First-principles data

revPBE+D3(BJ) run on (11-20)-oriented AgAl surface [No. 187], 4.4 Å thick (remark: doubtful) finished: electronic density of states near the Fermi level (within about 0.2 eV) = 0.529 states/eV per atom
GGA-PBE run on Cs4HfZrI8Br4 [No. 12] (remark: doubtful: it includes the strain energy of another functional's geometry) finished: mixing enthalpy with respect to R-3m Cs4HfZrI12 and R-3m Cs4HfZrBr12 = 5.437 meV per atom
GGA-PBE run on AlGa5P6 [Cm], (010) surface, 17.5 Å film finished: surface energy γ = 0.73 J m⁻²
GGA-PBE run on (110)-oriented beta-elemental tin surface, 8.2 Å thick finished: E_vac − E_F = 4.35 eV [observed: Sn (β, tetragonal, I41/amd): work function 4.38 eV (photoelectric)]
vdW-DF2 run on Co2PtCu4 [No. 160], Ag at the Cu position (site 2 of 4), 25% Ag doping, -3.6% biaxial strain in the (0001) plane finished: electronic density of states near the Fermi level (within about 0.4 eV) = 0.712 states/eV per atom, spin polarisation near the Fermi level = -56.88 %, total spin moment per cell = 3.327 μB, maximum local spin moment = 1.634 μB
PET-OMat-S (machine-learned potential) run on BiSbO2Br2, isolated sheet (remark: doubtful: the cell and its end members may not have kept one structure) finished: alloy formation energy referenced to the corresponding BiOBr and SbOBr sheets = -14.89 meV per atom
r²SCAN run on baddeleyite-type hafnium(IV) oxide, neutral O monovacancy (3-fold site), 24 atoms/cell finished: average outward displacement of the defect's nearest neighbors = -0.021 Å, largest displacement of a host atom = 0.072 Å
PBE+D3(BJ) run on TiSnS2Se2 [No. 6], isolated sheet, 1L (remark: doubtful) finished: E_vac − E_F = 5.81 eV
GGA-PBE run on (010)-oriented GeSi3C3Sn surface [No. 8], 6.9 Å thick (remark: doubtful: the gap is so narrow that the bands may be crossed or inverted) finished: computed direct gap E_g,dir = 0.552 eV
r²SCAN run on SnSi5C6 [P3m1], B substituting for C (site 6 of 6), 1 in 24 (remark: doubtful) finished: total spin moment per cell = 0.250 μB, maximum local spin moment = 0.039 μB
GGA-PBEsol run on K4PbO4 [No. 2] finished: cell parameter a = 6.551 Å, cell length b = 6.571 Å, c-axis length = 9.897 Å, density = 3.807 g/cm3, ⟨d_NN⟩ = 2.343 Å, average distance from Pb to its 4 nearest neighbors = 2.092 Å [observed: a = 6.586, b = 6.584, c = 9.866 Å (diffraction, on the paper's own axes)]
r²SCAN run on TaNbCN [Pmm2], neutral N vacancy, 32-atom cell finished: electronic density of states near the Fermi level (within about 0.4 eV) = 0.484 states/eV per atom
GGA-PBE run on 2H-WSSe [No. 186], isolated sheet, 4 ML (remark: doubtful) finished: ionization potential = 5.65 eV
r²SCAN run on MgHgTe2 [No. 160] finished: formation energy from the elements = -0.62 eV/atom
vdW-DF-C09 run on MnP-type NiSi [Pnma], (100) surface, 10.4 Å film finished: E_vac − E_F = 4.80 eV [observed: NiSi (Pnma): work function 4.82 eV]
GGA-PBE run on Li2IrIn [No. 216], neutral Ir monovacancy, pure-element reservoirs, 32-atom supercell (remark: doubtful: it includes the strain energy of another functional's geometry) finished: formation energy E_f = 0.22 eV